Calculated properties

crystal  symmetry  theory  cell volume per atom [Å³/atom]  experiment
triclinic Na2Cu(C5O5)2·6H2O  No. 2  r2SCAN+rVV10  9.7  volume = 10.26 Å³/atom (295 K, diffraction)